DFT results

CdCO3 (P-62c); r2SCAN; formation energy -1.45 eV per atom; vs experiment: CdCO3 (R-3c): formation enthalpy -752.1 kJ/mol (powder, 298.15 K)